Simulation summary

Boltzmann equation in the hybrid HSE06 predicts that alpha-Bi2O3 [P21/c] has a fractional contribution of the wave-like channel to κph at T = 300 K (BTE, HSE06 force constants) of 19.45 %, an average phonon linewidth as a percentage of frequency at 300 K from a BTE calculation at the HSE06 level of 3.92 %, an average lattice thermal conductivity at 300 K from the Boltzmann transport equation (HSE06) of 1.77 W/m·K and a directionally averaged HSE06 κL at 300 K with 20 nm grains of 1.15 W/m·K. r²SCAN predicts that the (111) surface of BaCuO2 [Cmcm] has a surface energy σ of 0.57 J/m^2. strained cells' levels (r2SCAN, without spin-orbit coupling) predicts that Ge3As2P [C2/m, No. 12] has a deformation potential constant E1 for electrons of 2.9 eV. In experiments on NaVO3 (C2/c), the band gap is 3.1 eV (powder, 295 K, diffuse reflectance). HSE gives β-sodium metavanadate [Pnma, No. 62] a calculated smallest direct band-gap energy Eg,dir of 4.70 eV. r2SCAN+rVV10 predicts that Mg2Pb2AsP3 [C2, No. 5] has a cell volume per atom of 26.8 Å3/atom. HSE06+D3 predicts that ScSbS3 [P21/m, No. 11] has a net magnetic moment μ of 0.00 Bohr magnetons per atom. r2SCAN+rVV10 predicts that La3Au3Bi4 [I-43d, No. 220] has a net magnetic moment μ of 0.00 Bohr magnetons per atom. DD-r2SCANH with spin-orbit coupling predicts that W3MoSe8 [P-6m2] has a DD-r²SCANH Eg(min. direct) − Eg(fundamental) of 0.07 eV. r²SCAN gives 3R-CuRhO2 a high-frequency dielectric constant ε∞ (r2SCAN) of 9.69. r2SCAN+U predicts that MnZrO3 [R3c, No. 161] has a site magnetic moment (max.) of 4.17 μ_B, a magnetisation μ0M of 0.00 T and an E(lowest non-FM order) − E(FM) of -28 meV per magnetic atom. r²SCAN gives Lu2ZnSe4 [Fd-3m] a modulus of elasticity in shear of 28 GPa and a Young modulus of 74 GPa. As measured, Ta2C (P-3m1) has a formation enthalpy of -0.6827 eV/atom (α, hexagonal, 298 K). r²SCAN predicts that alpha-tantalum hemicarbide [P-3m1, No. 164] has an E_form of -0.69 eV per atom. r²SCAN gives NaGd4S5 [I4/m] a cell volume per atom of 22.0 Å3/atom. r2SCAN+U predicts that NiAsO3 [P-31m] has a calculated EP at the smallest direct gap of 0.00 eV, a calculated optical absorption edge minus bandgap of 0.68 eV, a double refraction for 589 nm light of 0.220 and a refractive index n (λ = 589 nm) of 2.19. GGA-PBEsol gives Ca5CuPb3 (11-22) [P63/mcm, No. 193] a work function of 3.15 eV. r2SCAN+rVV10 gives Ga2GeTe [P-4m2, No. 115] a calculated density of 5.40 g/cm^3 and a cohesion energy of 3.37 eV per atom.